First-principles data

At the r2SCAN level, alpha-aluminium oxide [R-3c, No. 167] shows a formation energy per atom of -3.33 eV atom⁻¹. As measured, it has a formation enthalpy of -1675.7 kJ/mol (corundum, single crystal, 298.15 K, combustion calorimetry).

At the phonons alone in r²SCAN, at 300 K level, fluorite-type cobalt disilicide shows an electron λ_mfp (300 K, r2SCAN) of 11.0 nm.

According to r²SCAN+rVV10, a (10-14)-oriented surface of CuSb3 [R-3m, No. 166] has a surface energy γ of 0.54 J/m^2.

According to r2SCAN, Co7NiSi16 [Fm-3m, No. 225] has a bulk modulus B0 of 196 GPa.

At the r²SCANh level, GdFeO3-type lanthanum titanium trioxide shows a max. atomic moment of 0.63 Bohr magnetons, a μ_0M_s of 0.00 T and an E(lowest non-FM order) − E(FM) of -11 meV per magnetic atom. Experiment gives it an ordered moment of 0.57 μB (orthorhombic perovskite, GdFeO3-type, for Ti, neutron powder diffraction). Experiment gives LaTiO3 (phase not stated) a saturation moment per atom of 0.0014 μB (4.2 K, weak ferromagnet).

At the r²SCAN+D4 level, CdClF [P4/nmm, No. 129] shows a bulk modulus B0 of 42 GPa.

According to r²SCAN+U, with HSE06's ε∞, LiV3O6 [R3, No. 146] has an εs of 23.4.

At the r²SCAN+rVV10 level, a (22-1)-oriented surface of KSbS2 [C2/c, No. 15] shows a surface energy γ of 0.32 J/m^2.

At the r2SCAN level, Ga2Se5 [C2/m, No. 12] shows a r2SCAN high-frequency relative permittivity of 8.78.

At the Ziman's formula (on r²SCAN's electron-phonon coupling, with PBEsol's spin-orbit correction) level, Ta6W5Ru [Immm, No. 71] shows a temperature coefficient of the phonon-limited resistivity at 300 K (r2SCAN, with any spin-orbit correction) of 0.364 % per K.

At the r²SCAN+U level, a (010)-oriented surface of Sr4Mn3O10 [Cmce, No. 64] shows a surface energy γ of 0.88 J/m^2.

At the r2SCAN level, BaAg2F4 [Pnma, No. 62] shows a formation energy per atom of -2.38 eV atom⁻¹.

At the r²SCAN+rVV10 level, Hf2Te [C2/m, No. 12] shows a formation energy per atom of -0.58 eV atom⁻¹.

According to r²SCANh, Zr3SiO8 [I-42m, No. 121] has a total magnetic moment per atom of 0.00 μ_B/atom.

According to Eliashberg theory (on r²SCAN's linear response, with PBEsol's spin-orbit correction), Sc2TeI2 [R-3m, No. 166] has a clean-limit coherence length (r2SCAN, with any SOC correction) of 112 nm, a r2SCAN λ⟨ω²⟩ with spin-orbit correction where applied of 95 meV² and an α²F-weighted log-average phonon energy from r2SCAN, including any correction for SOC of 7.6 meV.

According to G0W0 with spin-orbit coupling, BaZnBe2O4 [P-62c] has a theoretical electronic band gap of 5.17 eV.